## K5PdO2I (space group P4/mmm, tetragonal), neutral vacancy on the O sublattice (V_{O}), cell size N_atoms = 36
r²SCAN results
maximum host-atom displacement Δr_max: 0.130 Å

## C15 LaIr2
r²SCAN results
cell volume per atom: 19 Å3/atom
expt.: volume = 18.92 Å³/atom (diffraction)

## Zn2NI (space group Pnma), (100) surface, 9.5 Å film
HSE results
calculated E_g^dir: 2.322 eV

## TaNi6Zn (space group P4/mmm), neutral Ta vacancy, 32-atom cell
r²SCAN+rVV10 results
DOS within ~0.4 eV of E_F: 0.676 states/eV per atom
spin polarisation near the Fermi level: -57.64 %
cell spin magnetic moment: 6.391 μB
maximum atom-resolved spin moment: 0.485 μB

## GaAl2P2Sb (space group Cm), neutral P-on-Sb antisite, 54-atom cell
HISS results
calculated widest DOS gap near the Fermi level E_F: 1.911 eV
calculated highest occupied to lowest unoccupied eigenvalue gap: 1.911 eV

## TiMo3Se4Te4 (space group P3m1, trigonal), Bi incorporated on the Se sublattice (Bi_{Se}) (site 2 of 4), 1/12 substitution
mBEEF results
remark: doubtful: it includes the strain energy of another functional's geometry
energy of substitution: 1.7 eV

## InAlPAs (space group Pmn21, orthorhombic)
HSE06@PBE results
calculated E_g^dir: 1.972 eV

## YGa3 (space group Pm-3m), La substituting for Y, 1 in 8
r²SCAN results
lattice parameter along the a axis: 4.273 Å
average distance from the dopant site to its 12 nearest neighbors: 3.075 Å
relative change in volume per atom: 1.892 %

## TaOsSb (space group F-43m), (110) surface, 10.9 Å film
HSEsol results
VBM depth below vacuum: 4.4 eV

## Sr-Ir-Rh compound Sr6IrRh (space group Amm2, orthorhombic), neutral vacancy on the Sr sublattice (V_{Sr}) (site 1 of 4), 24-atom host supercell, chemical potentials taken from the elemental phases
r²SCAN results
formation enthalpy: 1.9 eV

## BaZn6Si2 (space group P4/mmm), Hg substituting for Zn (12-fold site), 1 in 24
r²SCAN results
energy of substitution: 0.1 eV

## CuAl2-type Cr2B, Cu incorporated on the Cr sublattice (Cu_{Cr}), 1/16 substitution
r²SCAN results
DOS within ~0.4 eV of E_F: 0.708 states/eV per atom

## YIrGe (yttrium iridium germanide) (space group Pnma, orthorhombic), neutral vacancy on the Ir sublattice (V_{Ir}), 24-atom host supercell, chemical potentials taken from the elemental phases
HSE results
remark: doubtful: it includes the strain energy of another functional's geometry
formation enthalpy: 2.6 eV

## orpiment (As2S3) (space group P21/c, monoclinic), Sb incorporated on the As sublattice (Sb_{As}) (site 2 of 2), 1/16 substitution
rVV10 results
energy of substitution: -0.2 eV

## WMoSSe3 (space group P21/m)
r²SCAN+D3(BJ) results
conduction-band effective mass: 0.83 m0

## BaAlGe (barium aluminum germanide) (space group P63/mmc, hexagonal), La incorporated on the Ba sublattice (La_{Ba}) (site 1 of 2), 1/16 substitution
HISS results
DOS within ~0.4 eV of E_F: 0.367 states/eV per atom

## Ni-Zn compound Ni7Zn3 (space group C2/m, monoclinic)
GGA-PBEsol results
shortest interatomic distance: 2.435 Å

## NaCrSe2 (space group R3m), (11-20) surface, 7.4 Å film
HSE03 results
VBM depth below vacuum: 5.0 eV

## CuSnZnMnSe4 (space group C2, monoclinic)
HSE results
magnetization M: 0.5 μ_B/atom

## TiNiGe (titanium nickel germanide), thin film exposing the (110) face, with a thickness of about 8 Å, orientation given in the ordered crystal's own axes
optB88-vdW results
remark: doubtful: the gap is so narrow that the bands may be crossed or inverted
calculated band gap: 0.1 eV

## Ba2Sc2O2Te3 (space group C2/m)
vdW-DF2 results
conduction-band effective mass: 0.60 m0

## Ag2CdSnS3Se (space group Cm, monoclinic), Mg incorporated on the Ag sublattice (Mg_{Ag}), 1/8 substitution
r²SCAN results
lattice parameter along the a axis: 8.300 Å
unit-cell edge length b: 8.226 Å
unit-cell parameter c: 7.264 Å
average distance from the dopant site to its 4 nearest neighbors: 2.500 Å
relative change in volume per atom: 0.558 %

## Mo-Ru-Pt-Al compound Mo5RuPtAl (space group Pmm2, orthorhombic)
r²SCAN results
lattice parameter along the a axis: 4.918 Å
unit-cell edge length b: 4.947 Å
unit-cell parameter c: 4.966 Å

## GeSb2Te4 (space group R3m, rhombohedral), Zn incorporated on the Sb sublattice (Zn_{Sb}) (site 1 of 2), 1/8 substitution
DFT-LDA results
remark: doubtful: it includes the strain energy of another functional's geometry
energy of substitution: -0.1 eV